crystal & space group & theory & remark & average volume per atom [Å³ per atom] & measured \\
\hline
palladium copper germanide Pd$_{8}$CuGe$_{2}$ & Immm, orthorhombic & PET-OMat-S (machine-learned potential) & - & 15.2 & - \\
cesium rhodium sulfide CsRhS$_{2}$ & C2/m, monoclinic & PBEsol & - & 21.5 & - \\
Ge2 Se5 Sn6 Te3 & I4/mmm, tetragonal & PET-OMAD-S (machine-learned potential) & - & 26.9 & - \\
Be1 Cd1 Mg4 S3 Te3 & Cm, monoclinic & r2SCAN & - & 26.2 & - \\
lanthanum yttrium gallium oxide LaYGa$_{2}$O$_{6}$ & R32, rhombohedral & HSE06 & - & 11.4 & - \\
TiMnFeAl intermetallic & F$\bar{4}$3m, cubic & r2SCAN & doubtful & 13.8 & - \\
gallium monochloride (GaCl) & C2/m, monoclinic & HSE06+D3 & - & 28.7 & - \\
rubidium hydrosulfide (RbHS) & P2$_{1}$/m, monoclinic & r2SCAN & - & 26.6 & - \\
Al1 Fe2 Ga1 Ir2 Mn2 & P$\bar{4}$m2, tetragonal & MACE-MPA-0 (machine-learned potential) & - & 13.5 & - \\
Ag3PSe4 & P-43m & N12 & - & 24.9 & - \\
Co4 Ge2 Hf2 Si2 Ta1 & Imm2, orthorhombic & r2SCAN & - & 13.7 & - \\
rubidium selenide Rb$_{2}$Se$_{5}$ & C2/m, monoclinic & PET-OMat-S+D3(BJ) (machine-learned potential) & - & 29.9 & Rb2Se5 (P212121): volume = 32.22 Å³/atom (diffraction) \\